CuPt-ordered GaInSb₂, P = 8 GPa | PBEsol (remark: without LO-TO splitting) | highest Γ-point phonon frequency: 241 cm⁻¹
RbLiTa2O6 (Pmm2), -1% uniaxial strain along [100] | PBEsol (remark: doubtful) | hole effective mass m_h* harmonically averaged over directions: 1.700 m₀
TaSi₂C₃ (P3m1, #156) | PBEsol | D(E) averaged from about 0.4 eV below to about 0.4 eV above E_F: 0.209 states/eV per atom
ZrSiN2O (Cm), on the lattice of GeSiN2O | PBE | calculated minimum vertical band gap: 3.147 eV
TiN (Fm-3m), on the lattice of HfN | PBE | bulk modulus: 114 GPa; vs experiment: unstrained TiN (rock-salt, Fm-3m): bulk modulus 318 GPa
MoW₆Ta (P2/m, #10), under biaxial strain of +1% in the (001) plane | EAM (force field) | strain energy: 5.039 meV/atom | mean biaxial stress (tension positive): 4.958 GPa
Cd₄SSe₂Te (Pm, #6), under biaxial strain of +2% in the (001) plane | r2SCAN | lattice constant a: 7.275 Å | b-axis length: 4.456 Å | c-axis lattice parameter: 7.408 Å | crystal density: 5.305 g cm⁻³ | mean nearest-neighbour (NN) spacing: 2.640 Å | d_min(Se–first shell): 2.638 Å
ScBN₂ (P3̄m1, #164), in the unit cell of AlBN₂ | LDA (remark: doubtful) | D(E) averaged from about 0.2 eV below to about 0.2 eV above E_F: 0.490 states/eV per atom
cubic perovskite lead zirconium oxide | PET-MAD-S 1.6 (machine-learned potential) | frequency of the lowest Γ-point optical mode (negative values denote imaginary frequencies): -145.5 cm⁻¹
Sc2Zn2CP2 (P-6m2), -3.6% biaxial strain in the (0001) plane | PBE | out-of-plane strain ε_⊥ for the (0001) orientation: 1.135 %
Al₄TeSe₂S (R3m, #160) | PBE+D3(BJ) | crystal density: 3.525 g cm⁻³ | mean nearest-neighbour (NN) spacing: 2.472 Å | lattice constant a: 3.771 Å | c-axis lattice parameter: 48.84 Å | ⟨d⟩ from the Al site to its 4 NNs: 2.497 Å
antiferrodistortive strontium titanium oxide, under biaxial strain of -1.5% in the (001) plane | PET-OMat-S (machine-learned potential) | strain energy: 5.302 meV/atom | mean biaxial stress (tension positive): -4.696 GPa
8H-silicon carbide, uniaxial strain ε = -1.5% along [112̄0] | GFN1-xTB (tight binding) | hole effective mass m_h* harmonically averaged over directions: 0.972 m₀ | strain energy: 2.836 meV/atom | uniaxial stress σ (positive in tension): -5.385 GPa; vs experiment: unstrained SiC (alpha, wurtzite, P63mc): hole mass 1 m_e (300 K)
Mg₂Li (P6₃/mmc, #194), uniaxial strain ε = +1% along [0001] | PET-OMat-S (machine-learned potential) | strain energy: 0.383 meV/atom | uniaxial stress σ (positive in tension): 0.549 GPa
NbPI (P6̄m2, #187), P = 0.5 GPa | rev-vdW-DF2 | lattice constant a: 3.709 Å | c-axis lattice parameter: 12.52 Å | crystal density: 5.583 g cm⁻³ | mean nearest-neighbour (NN) spacing: 2.653 Å | d_min(I–first shell): 2.882 Å | longest I–X distance (X = first-shell neighbor): 2.882 Å
InSc₃N₄ (Cmmm, #65), under biaxial strain of -2.4% in the (001) plane | LDA | calculated minimum vertical band gap: 0.470 eV
WTiN (Cm, #8) | RPBE (remark: doubtful: it includes the strain energy of another functional's geometry) | enthalpy of formation: -0.72 eV/atom
Zn₂SeTe (P3m1, #156), uniaxial strain ε = -1.2% along [0001] | PBE | atomic volume: 26.4 Å³ per atom
Mg₄HgS₃Se₂ (R3m, #160) | MACE-MPA-0 (machine-learned potential) (remark: without LO-TO splitting) | highest Γ-point phonon frequency: 360 cm⁻¹
TaW2S3Se3, sheet | RPBE | D(E) averaged from about 0.2 eV below to about 0.2 eV above E_F: 0.363 states/eV per atom
Al4AsP3 (P-43m) | PET-OMAD-S (machine-learned potential) | Hill shear modulus: 40.41 GPa | Hill Young's modulus E_H: 103.5 GPa | C11: 114.4 GPa | C12: 60.58 GPa | C44: 53.06 GPa | Poisson's ratio from the Hill-averaged bulk and shear moduli: 0.280
AlGaInP₃ (P3m1, #156), under biaxial strain of +3% in the (0001) plane | PBE | calculated minimum vertical band gap: 0.862 eV
ZnPdNi₃Co₃ (P4mm, #99) | PBEsol | total magnetic moment per atom: 0.88 μB per atom
YHg (Pm-3m) | PBEsol | atomic volume: 24.6 Å³ per atom; vs experiment: volume 24.92 Å³/atom (diffraction)